Calculated properties

Calculations on trigonal tellurium (#154) with PBE+D3(BJ) yield a cell volume per atom of 32.7 Å3/atom. In experiments on it, the volume is 33.99 Å³/atom (diffraction). Calculations on FeGeSi (#65) ((001) plane strained biaxially by -1%) with PBEsol yield a lattice constant a of 4.747 Å, a cell parameter along the b axis of 7.961 Å, a unit cell dimension c of 8.123 Å, a crystallographic density D_x of 6.775 g/cm3, an average nearest-neighbor distance ⟨d_NN⟩ of 2.419 Å and a smallest first-neighbour distance of iron of 2.374 Å. Calculations on Mg2V2Nb2O9 (P-3c1) with PBE+U yield a largest on-site spin moment of 2.590 μ_B. With PBE, we obtain for ordered In0.8Ga0.2Bi (#160) (under biaxial strain of +2.25% in the (0001) plane, other dimensions fixed) an elastic strain energy of 8.517 meV atom⁻¹ and a mean in-plane stress (negative in compression) of 1.458 GPa. Calculations on Sr2ZrPbO6 (#87) with PBE yield a ΔE_f of -2.48 eV per atom. With TPSS, we obtain for nickel antimonide (#216) a cell volume per atom of 22.7 Å3/atom. As measured, NiSb (P63/mmc) has a volume of 17.22 Å³/atom (diffraction). With r2SCAN, we obtain for GePb8C (#44) a calculated energy gap of 0.00 eV. With PBE+D3(BJ), we obtain for tetragonal silicon disulfide (#122) a lowest zone-center optical phonon frequency (negative if imaginary) of 132.6 cm-1.